HfTa (R3̄m), (112̄0) face, 7.6-Å-thick slab by GGA-PBE (remark: doubtful: it includes the strain energy of another functional's geometry) → E_surf 2.12 J/m2
willemite-II trisilicon tetranitride by GGA-PBE → theoretical largest Eg near the Fermi energy 4.012 eV, theoretical energy of the lowest unoccupied state relative to the highest occupied state 4.012 eV; vs measured: Si3N4 (c (cubic), Fd-3m): band gap 4.8 eV
tin(IV) oxide (P6₃mc), freestanding sheet, thickness 1 layer by HSE06@PBE → theoretical lowest direct band-gap energy E_dir 4.973 eV; vs measured: bulk SnO2 (P42/mnm): band gap 3.6 eV (300 K, optical)
hafnium(IV) silicate (I4₁/amd), (110) face, 4.7-Å-thick slab by r²SCAN → E_surf 1.51 J/m2
MgZnSe₂ (P6₃mc), (101̄0) face, 3.6-Å-thick slab by CHGNet 0.3.0 (machine-learned potential) → E_surf 0.25 J/m2
ZnSiN2 (P3m1), (11-20) surface, 4.6 Å film by LDA → electron affinity (EA) 4.78 eV
NaBiS2 (R-3m), (11-20) surface, 8.1 Å film by GGA-PBE → mean nearest-neighbour distance 2.635 Å, film thickness t from the outermost nuclear positions 6.088 Å, minimum atomic pair distance r_min 2.575 Å
WSnO₄ (Cmmm) by GGA-PBEsol → unit cell dimension a 6.802 Å, cell length b 7.013 Å, c-axis lattice parameter 3.014 Å, density 8.466 g/cc, mean nearest-neighbour distance 2.008 Å, minimum atomic pair distance r_min 1.943 Å
CoAl₇ (C2/m) by EAM (force field) → lowest optical-branch frequency at the BZ center (negative for an imaginary mode) -93.24 cm-1
Ga₄PAs₃ (R3m) by GGA-PBEsol → theoretical lowest direct band-gap energy E_dir 0.475 eV; vs measured: Ga4PAs3 (alloy, F-43m): band gap 1.72 eV (film, photoluminescence)
vacancy-ordered double perovskite cesium hexabromostannate(IV) (Fm3̄m), (111) face, 18.7-Å-thick slab by vdW-DF-cx → theoretical lowest direct band-gap energy E_dir 1.400 eV
AuCuSn2 (Pnnm), (001) surface, 6.6 Å film by MACE-MPA-0 (machine-learned potential) → E_surf 0.63 J/m2
CdHgTe₂ (P3m1), (112̄0) face, 11.5-Å-thick slab by GGA-PBEsol → theoretical lowest direct band-gap energy E_dir 0.991 eV
alpha-quartz-type gallium(III) arsenate (P3₁21) by r²SCAN → CBM effective mass 0.42 m_0
fluorite-type cobalt disilicide (Fm3̄m), (111) face, 6.1-Å-thick slab by PET-OMat-S (machine-learned potential) → E_surf 1.28 J/m2
ilmenite magnesium titanium trioxide, (0001) face, 13.9-Å-thick slab by rigid-ion Morse (force field) → E_surf 1.09 J/m2
cobalt metal, (111) surface slab, thickness ≈ 10 Å, Fe substituted for the outermost Co by GGA-PBEsol → mean nearest-neighbour distance 2.444 Å, z_max − z_min of the atomic positions 8.061 Å, separation between a replacement atom and the closest atom in the rest of the thin film 2.481 Å
In2Ga4P2SbAs3 (P1) by PET-OMAD-S (machine-learned potential) → bulk modulus K 61 GPa
GaAl₆ (C2/m), neutral vacancy on the Al sublattice (V_Al) (next to 12 Al), calculated in a cell of 35 atoms by GGA-PBE → DOS near EF (about ±0.4 eV) 0.403 states/eV per atom
MnNiCl₄, In-for-Mn substitution (In_Mn) in a sheet, 16.7% In substitution by GGA-PBEsol → total spin moment ms of the cell 36 Bohr magnetons, largest local magnetic moment (spin contribution) 4.289 Bohr magnetons
SiGe (Pnma), (100) face, H-terminated 19.6 Å slab by HSE → electron affinity (EA) 3.55 eV
Ga3Sc2AlPN5 (P3) by GGA-PBEsol → enthalpy of formation -1.05 eV per atom
BiSbTe3, neutral Bi-on-Sb antisite in a sheet, 20-atom cell by LDA → ionisation energy 5.34 eV
BaGa₂H₂ (P3̄m1) by GGA-PBE → unit cell dimension a 4.553 Å, c-axis lattice parameter 4.937 Å; vs measured: a = 4.529, c = 4.899 Å (diffraction)
Al₂CS (R3m), (112̄0) face, 8.6-Å-thick slab by GGA-PBEsol → electron affinity (EA) 4.08 eV
GaAl2P3 (Cc), (010) surface, 11.7 Å film by GGA-PBE → mean nearest-neighbour distance 2.358 Å, film thickness t from the outermost nuclear positions 10.11 Å, minimum atomic pair distance r_min 2.336 Å
Zr₄CAs₄ (I4/mmm), (100) face, 7.0-Å-thick slab by GGA-PBEsol → mean nearest-neighbour distance 2.454 Å, film thickness t from the outermost nuclear positions 5.239 Å, minimum atomic pair distance r_min 2.084 Å
YSi2TaO8 (I-4m2), neutral Si vacancy (site 1 of 2), 36-atom cell by HSE06@PBE → theoretical largest Eg near the Fermi energy 4.016 eV, theoretical energy of the lowest unoccupied state relative to the highest occupied state 4.016 eV
WMoO₆ (Pmc2₁), freestanding sheet, thickness 1 layer by rev-vdW-DF2 → cleavage energy Ecl 0.30 J/m2
PbGeCSi (R3m) by GGA-PBE → enthalpy of formation 0.57 eV per atom
YScAl2O6 (R3) by GGA-PBEsol (remark: doubtful: it includes the strain energy of another functional's geometry) → formation energy referenced to the R3 phases of YAl₃O₆ and YSc₃O₆ 59.13 meV per atom
HfTiS₂Se₂ (P3̄m1) by LDA → DOS near EF (about ±0.4 eV) 0.261 states/eV per atom